Simulation summary

SnKH in Ama2, No. 40, -3% biaxial strain in the (001) plane; MN15-L (remark: doubtful: the cells may differ in a second way, such as a distortion that only some of them made, so their differences needn't come from the stated change); calculated smallest direct gap 0.747 eV
AlBP2 in P-4m2; WC; calculated smallest direct gap 0.678 eV
TiZnF6 in R-3, No. 148; HSE06 hybrid DFT; calculated smallest direct gap 6.577 eV
MgTiN2 in Pnma; HSE06 hybrid DFT; calculated smallest direct gap 1.659 eV
SnPbTe2 in R3m, No. 160, +2.4% uniaxial strain along [1-100]; DFT-LDA (remark: doubtful: the gap is so narrow that the bands may be crossed or inverted); calculated smallest direct gap 0.908 eV
Zn2Hg2CaSe5 in I-4m2, No. 119; HSE06 hybrid DFT; calculated smallest direct gap 1.448 eV
Be2CdHgS4 in I-4; DD-r²SCANH; calculated smallest direct gap 3.272 eV
KF in Fm-3m, -1.6% biaxial strain in the (111) plane; HLE16; calculated smallest direct gap 8.837 eV [measured: unstrained KF (Fm-3m): band gap = 10.9 eV]
TlNa2KBrCl3 in Pm, No. 6, -3% biaxial strain in the (001) plane; DFT (PBEsol); calculated smallest direct gap 3.554 eV
Hg3Se2Cl2 in I213, on the lattice of Hg3Te2Cl2; HSE06 hybrid DFT; calculated smallest direct gap 2.877 eV [measured: unstrained Hg3Se2Cl2 (I213): band gap = 3.2 eV]
B2PAs in I-42d, No. 122; HSE06 hybrid DFT; calculated smallest direct gap 2.091 eV
N in P63/mmc, No. 194, +4.5% uniaxial strain along [11-20], other dimensions held; HSE06+D3; calculated smallest direct gap 9.358 eV; total energy per atom referenced to zero strain -0.651 meV atom⁻¹; longitudinal stress in uniaxial tension (+) or compression (−) 0.214 GPa [measured: N2 (Pa-3): optical gap = 8.5 eV (film, 6 K, VUV absorption)]